First-principles data

Compound & Space group & Case & measured & Functional & Remark & Result \\
\hline
In$_2$Al$_2$N$_3$Sb & #8 & - & - & PET-MAD-S 1.6 (machine-learned potential) & - & E$_f$ -0.29 eV atom⁻¹ \\
ordered MgS$_{0.2}$Te$_{0.8}$ & #44 & - & - & PET-OMAD-S (machine-learned potential) & - & bulk modulus B$_0$ 38 GPa \\
TaMnIrAl & #216 & - & - & r2SCAN50 & - & volume 13.8 Å³ per atom \\
Hf$_4$RhIn & #123 & - & - & HSE06 & - & E$_f$ -0.48 eV atom⁻¹ \\
Kr & #194 & at 3 GPa & - & HSE06+D3 & - & lowest zone-center optical phonon frequency (negative if imaginary) 40.29 cm⁻¹ \\
RbIrSe$_2$ & #160 & on the lattice of KIrSe2 & - & PBEsol & - & calculated E$_g$ 0.93 eV \\
ordered Ga$_{0.625}$Al$_{0.375}$Sb$_{0.5}$As$_{0.5}$ & #38 & -1.5% uniaxial strain along [100] & - & PBEsol & without LO-TO splitting & top zone-centre optical mode 346 cm⁻¹ \\
MnHfF6 & R-3 & on the lattice of MnTiF6 & - & PBEsol+DMFT & - & calculated E$_g$ 5.63 eV \\
MnCo$_2$ & #227 & - & - & r2SCAN+rVV10 & - & calculated E$_g$ 0.00 eV \\
CaSe$_3$ & #7 & - & - & PBEsol & - & ⟨d⟩ from the Ca site to its 7 NNs 3.048 Å \\
Mg4YSc3Ir2 & Amm2 & -2.25% biaxial strain in the (010) plane & - & r²SCAN & - & near-Fermi-level density of states (DOS, window half-width ≈ 0.2 eV) 0.466 states/eV per atom; strain-induced change in total energy 4.781 meV per atom; mean in-plane stress (negative in compression) -1.813 GPa \\
MgAgAs-type LuNiSb & - & at 4 GPa & LuNiSb (F-43m) at ambient pressure: a = 6.226 Å (295 K, powder X-ray diffraction) & r²SCAN & - & lattice parameter a 6.152 Å; density 10.14 g/cm3; ⟨d$_{NN}$⟩ 2.664 Å; shortest bond length from Lu to its first coordination sphere 2.664 Å; maximum first-shell Lu–neighbour separation r$_{max}$ 2.664 Å; relative volume change -3.445 % \\
AgGeP & R3m & - & - & SOGGA & without LO-TO splitting & top zone-centre optical mode 437 cm⁻¹ \\
ZrO & Fm-3m & on the lattice of ZrC & - & LDA & - & near-Fermi-level density of states (DOS, window half-width ≈ 0.2 eV) 0.554 states/eV per atom; average Fermi velocity 6.886 10⁵ m/s \\
ZnIr2Se4 & Fd-3m & - & - & PBEsol & - & volume 20.4 Å³ per atom \\
KAgGeCl$_6$ & #216 & - & - & LDA+SOC & - & lowest zone-center optical phonon frequency (negative if imaginary) -124.9 cm⁻¹ \\
HfTiN2 & R-3m & - & - & PBEsol & doubtful: it relaxed to a cell whose proportions differ from the given one's by over 8% & near-Fermi-level density of states (DOS, window half-width ≈ 0.4 eV) 0.379 states/eV per atom \\
NbNi$_2$ & #71 & - & - & PBEsol & - & lattice parameter a 2.726 Å; b 3.544 Å; unit-cell edge length c 7.843 Å; density 9.217 g/cm3; ⟨d$_{NN}$⟩ 2.559 Å \\
ordered Cu$_2$HgSi$_{0.5}$Ge$_{0.5}$S$_4$ & #6 & +1% uniaxial strain along [100], other dimensions held & - & r²SCAN & without LO-TO splitting & top zone-centre optical mode 496 cm⁻¹ \\
CaNi$_4$SiP$_2$ & #123 & - & - & HSE06 & - & calculated E$_g$ 0.00 eV \\
SrPtGe2Si & I4mm & - & - & PBEsol & - & volume 19.5 Å³ per atom \\
Cs2TlPO4 & Imm2 & - & - & PBEsol & without LO-TO splitting & top zone-centre optical mode 991 cm⁻¹ \\
PdNi$_2$Ga & #123 & - & - & r2SCAN+rVV10 & - & volume 12.2 Å³ per atom \\
MoHf$_2$CN$_2$ & Imm2, no. 44 & - & - & rMS-RPBEl & - & calculated E$_g$ 0.00 eV \\
C$_3$GeSi$_6$ & #160 & - & - & LAK & doubtful: it includes the strain energy of another functional's geometry & E$_f$ 0.36 eV atom⁻¹ \\
MgZnCdO$_3$ & #1 & - & - & r2SCAN+D4 & - & mean high-frequency relative permittivity 4.113; directionally averaged long-wavelength refractive index 2.028 \\
ordered BeZn$_2$S$_{2.5}$Se$_{0.5}$ & #156 & - & - & PBEsol & - & E$_f$ -0.84 eV atom⁻¹ \\
VTi2SiC4 & P3m1 & -1.5% uniaxial strain along [11-20] & - & PET-OMat-S (machine-learned potential) & - & strain-induced change in total energy 1.780 meV per atom; σ (uniaxial, tension positive) -3.197 GPa \\
LuO$_2$ & #2 & - & - & PET-OMAD-S (machine-learned potential) & - & volume 12.6 Å³ per atom \\
Sc$_2$O$_2$Se & #164 & -3% uniaxial strain along [0001] & - & rVV10 & - & lowest zone-center optical phonon frequency (negative if imaginary) 153.2 cm⁻¹ \\
AlBN2 & P-4m2 & at 2.5 GPa & - & PBEsol & - & lowest zone-center optical phonon frequency (negative if imaginary) 229.4 cm⁻¹; direction-averaged lattice contribution to the thermal conductivity at 300 K 138.9 W/m·K; lattice thermal conductivity perpendicular to the c axis at 300 K 160.6 W/m·K; c-axis phonon thermal conductivity κ$_{ph}$ at T = 300 K 95.61 W/m·K; isotropic average of the lattice thermal conductivity tensor at 300 K in the absence of isotopic disorder 142.6 W/m·K \\
CaGaAlSe$_2$S$_2$ & #4 & -1.6% biaxial strain in the (010) plane & - & r²SCAN & without LO-TO splitting & top zone-centre optical mode 451 cm⁻¹ \\